compound	symmetry	case	theory	remark	result	lab value
indium selenide InSe	-	free-standing 2D crystal	HSE06@PBE	-	ionisation energy 6.43 eV	-
In2Ge4O11	P-1	-	rev-vdW-DF2	-	formation enthalpy -1.59 eV atom⁻¹	-
NaAgClBr	R3m	-	PET-MAD-S 1.6 (machine-learned potential)	-	frequency of the lowest Γ-point optical mode (negative values denote imaginary frequencies) 72.45 cm-1	-
magnesium zinc oxide Mg3Zn2O5	C2/m	-	PBE+D4	-	volume 9.8 Å3/atom	-
Cd2AsCl	R3m	(0001)-plane biaxial strain: +1.2%	DFT-PBEsol	-	volume 29.1 Å3/atom	-
rhombohedral Bi2Se3	-	under 3 GPa	GFN1-xTB (tight binding)	-	volume 24.5 Å3/atom	Bi2Se3 (R-3m) at ambient pressure: volume 28.38 Å³/atom (diffraction)
AlBN2	P-4m2	(001)-plane biaxial strain: -3.6%	DFT-r2SCAN	-	m_e* 0.50 m₀	-
InTiF4	P-43m	-	MACE-MPA-0 (machine-learned potential)	-	frequency of the lowest Γ-point optical mode (negative values denote imaginary frequencies) -54.14 cm-1	-
2H-CuInO2	-	-	SevenNet-0 (machine-learned potential)	-	formation enthalpy -1.18 eV atom⁻¹	-
HfSiO4	P-421m	at 2.5 GPa	GLLB-SC	-	computed bandgap energy 6.12 eV	HfSiO4 (amorphous) at ambient pressure: band gap 6.0 eV
cadmium zinc gallium oxide CdZnGa4O8	F-43m	+1.2% strain applied along the [110] axis	DFT-PBEsol	-	ρ_calc 6.292 g/cc; mean nearest-neighbour distance 2.002 angstrom; d_min(Ga–first shell) 1.980 angstrom; maximum first-shell bond length around gallium 2.042 angstrom; average Poisson strain -0.395 %	-
hafnium tin selenide HfSnSe4	Imma	at the lattice parameters of HfSnS4	PET-OMAD-S (machine-learned potential)	without LO-TO splitting	maximum zone-center phonon frequency (no LO-TO splitting) 241 cm-1	-
Mg2PCl	R3m	(0001)-plane biaxial strain: -2.4%	DFT-PBE	without LO-TO splitting	maximum zone-center phonon frequency (no LO-TO splitting) 426 cm-1	-
Pd2Au	Immm	+2.25% shear strain between [100] and [010]	DFT-PBEsol	-	frequency of the lowest Γ-point optical mode (negative values denote imaginary frequencies) 103.9 cm-1	-
PdAu7 intermetallic	Fm-3m	-	DFT-r2SCAN	-	electronic DOS in a window of about ±0.2 eV centered on the Fermi energy 0.272 states/eV per atom	-
GaAlNP	P3m1	-	SCAN	-	computed bandgap energy 0.00 eV	-
cesium lanthanum niobium oxide CsLaNb2O7	P4/mmm	-	DFT-PBE	-	m_e* 0.52 m₀	-
InAlSb2	P3m1	-	r2SCAN+D3(BJ)	-	computed direct band gap 0.660 eV	-
Li2Pd3SSe8	R-3m	-	MACE-MPA-0 (machine-learned potential)	-	formation enthalpy -0.31 eV atom⁻¹	-
potassium palladium carbide K2PdC2	P-3m1	-	DFT (LDA)	-	computed bandgap energy 1.44 eV	optical gap 2.55 eV (at the absorption edge's inflection point, at an unstated temperature, by diffuse reflectance, on a powder)
chromium chloride CrCl3	-	free-standing 2D crystal, isotropic in-plane strain of +1%	MACE-MPA-0 (machine-learned potential)	-	energy relative to the unstrained structure 1.255 meV/atom; average in-plane stress (tensile positive) 0.473 N/m	-
strontium calcium zirconium oxide SrCaZr2O6	P4/mmm	-	r2SCANh	-	computed bandgap energy 4.71 eV	-
BaCaF2Cl2	R-3m	-	PET-MAD-S 1.6 (machine-learned potential)	without LO-TO splitting	maximum zone-center phonon frequency (no LO-TO splitting) 283 cm-1	-
titanium boride TiB	Pnma	(001)-plane biaxial strain: -1%	PET-MAD-S 1.6 (machine-learned potential)	-	volume 10.5 Å3/atom	unstrained TiB (Pnma): volume 10.67 Å³/atom (diffraction)
hafnium titanium sulfide Hf3TiS8	P2/m	at the lattice parameters of Hf3ZrS8	PBE+D3(BJ)	doubtful	m_e* 0.80 m₀	-
GeSnSSe3	-	sheet, on the lattice of TiSnSSe3	DFT-PBEsol	doubtful	work function Φ 5.59 eV	-
Ga4PAs3	Pm	under 1.5 GPa	PBEsol+D3	-	volume 21.6 Å3/atom	-
aluminum antimonide AlSb	F-43m	(001)-plane biaxial strain: +1.5%	DFT-PBEsol	-	volume 29.6 Å3/atom	unstrained AlSb (F-43m): volume 28.86 Å³/atom (diffraction)
B1 NaBr	-	-	MACE-MPA-0+D3(BJ) (machine-learned potential)	-	volume 25.8 Å3/atom	volume 26.64 Å³/atom (diffraction)
Ruddlesden–Popper Ba3Sn2O7	-	-	rigid-ion Morse (force field)	without LO-TO splitting	maximum zone-center phonon frequency (no LO-TO splitting) 674 cm-1	-
cubic perovskite SrTiO3	-	-1.5% axial strain along [001] at fixed cross-section	PET-OMat-S (machine-learned potential)	-	energy relative to the unstrained structure 2.834 meV/atom; σ_uniaxial (tensile > 0) -5.044 GPa	-
Mo2SSe3	P3m1	(0001)-plane biaxial strain: +1%	rSCAN	-	hole effective mass (harmonic mean over directions) 0.829 m₀	-